Computed values

Na2TlInBr4 [P2/m], -3% uniaxial strain along [100] / PBEsol (remark: without LO-TO splitting) / highest-frequency Γ mode without LO–TO splitting: 155 cm^-1
CsAcO$_2$ [P6$_3$/mmc] / LDA (VWN) (remark: doubtful) / direction-averaged hole mass m$_h$ (harmonic mean): 2.021 mₑ
BaMgAu$_2$Sn [I$\bar{4}$m2] / r²SCAN / lowest ω$_{opt}$(Γ) (< 0 if imaginary): 54.12 cm^-1
GeSe$_2$ [I4/mcm], same cell size and shape as PbSe$_2$ / SevenNet-l3i5 (machine-learned potential) / lowest ω$_{opt}$(Γ) (< 0 if imaginary): -130.9 cm^-1
FrK$_2$F$_3$ [P$\bar{3}$m1] / PET-MAD-S 1.6 (machine-learned potential) / lowest ω$_{opt}$(Γ) (< 0 if imaginary): 45.73 cm^-1
LuNbO$_4$ [F$\bar{4}$3m] / PBEsol+D3(BJ)-ATM (remark: without LO-TO splitting) / highest-frequency Γ mode without LO–TO splitting: 964 cm^-1
InS [R$\bar{3}$m], applied [11$\bar{2}$0]–[0001] shear of +4.5% / r2SCAN+D3(BJ) (remark: without LO-TO splitting) / highest-frequency Γ mode without LO–TO splitting: 296 cm^-1 [measured: unstrained InS (Pnnm): highest zone-centre phonon 317.6 cm⁻¹ (single crystal, 300 K, Raman scattering)]
Sb2AsS2 [C2/m], at 2 GPa / HSE06+D3(BJ) / computed band gap E$_g$: 0.20 eV
B19 MoRh [Pmma], +2.4% uniaxial strain along [010] / BEEF-vdW (remark: doubtful) / E(ε) − E(0): 10.13 meV/atom
SiCO2Cl [C2/m] / TPSSh / computed smallest direct gap: 2.385 eV
Ba$_2$SrMn$_2$O$_8$ [R$\bar{3}$m], +0.75% biaxial strain parallel to (0001) / HSE12 / net magnetic moment μ: 0.31 μB per atom
SrIn$_2$SnO$_6$ [R3] / HSE06 / computed smallest direct gap: 3.128 eV
KNaF$_2$ [R$\bar{3}$m] / DD-r2SCANH / computed smallest direct gap: 10.13 eV
Hf$_2$InN [R3m] / r²SCAN / lattice parameter along the a axis: 3.228 Å / c: 22.30 Å / theoretical density: 12.03 g/cm³ / average nearest-neighbour interatomic distance: 2.452 Å
MgGaN [P4/nmm] / AM05 / computed band gap E$_g$: 0.00 eV
RbBeCl$_3$ [Cmc2$_1$], +1.6% [001] uniaxial strain / PET-OMat-S (machine-learned potential) / E(ε) − E(0): 0.578 meV/atom / σ (uniaxial, tension positive): 0.394 GPa
ZrMo$_2$SiC$_4$ [P3m1], -1% biaxial strain parallel to (10$\bar{1}$0) / LDA / N(E) within ~0.2 eV of E$_F$: 0.346 states/eV per atom
Ti$_4$Mo$_4$C$_3$N [I4mm] / r²SCAN / N(E) within ~0.4 eV of E$_F$: 0.344 states/eV per atom
V$_3$Ta$_2$TiC$_6$ [P4mm] / r2SCAN+SOC / N(E) within ~0.4 eV of E$_F$: 0.463 states/eV per atom
MgCdS$_2$ [P$\bar{4}$m2] / WC (remark: doubtful: it includes the strain energy of another functional's geometry) / energy relative to the composition-weighted average of MgS and CdS in their F$\bar{4}$3m forms: -0.116 meV/atom
Ta$_3$ZrTi$_2$N$_6$ [P4/mmm] / PET-OMat-S (machine-learned potential) / G$_H$: 122.7 GPa / VRH-averaged elastic modulus E: 321.7 GPa / elastic modulus C$_{11}$: 444.3 GPa / elastic modulus C$_{12}$: 287.4 GPa / elastic modulus C$_{13}$: 144.7 GPa / elastic modulus C$_{33}$: 520.8 GPa
B4 MgS / TPSS / computed band gap E$_g$: 3.74 eV
Ti2As [I4/mmm] / HSE06 / lowest ω$_{opt}$(Γ) (< 0 if imaginary): 111.9 cm^-1
NbCd$_2$Ag [P4/mmm] / PBEsol+DMFT / largest screened d-shell local moment in the paramagnetic phase: 0.187 Bohr magnetons / maximum equal-time d-shell moment: 1.804 Bohr magnetons / quasiparticle mass enhancement: 1.135